First-principles data

Formula & Space group & Case & Method & Result & experiment \\
\hline
boron nitride & Fmm2 & two-dimensional structure, 5 layers & HSE06@PBE & calculated band gap 5.62 eV & BN (hexagonal, P63/mmc): band gap 5.9 eV (monolayer, 298 K, approximate value) \\
ordered HfSSe$_{0.5}$Te$_{0.5}$ & Pm & two-dimensional structure, 1 layer & r²SCAN+D3(BJ) & formation energy -1.49 eV per atom & - \\
Al$_{3}$Ag & P-6m2 & - & DFT (PBEsol) & volume 16.3 Å³ per atom & - \\
rutile-type silica & - & (1 0 1) facet, 4.5 Å film & rVV10 & calculated band gap 5.20 eV & bulk SiO2 (P42/mnm): optical gap 8.75 eV (single crystal, 290 K, optical absorption threshold) \\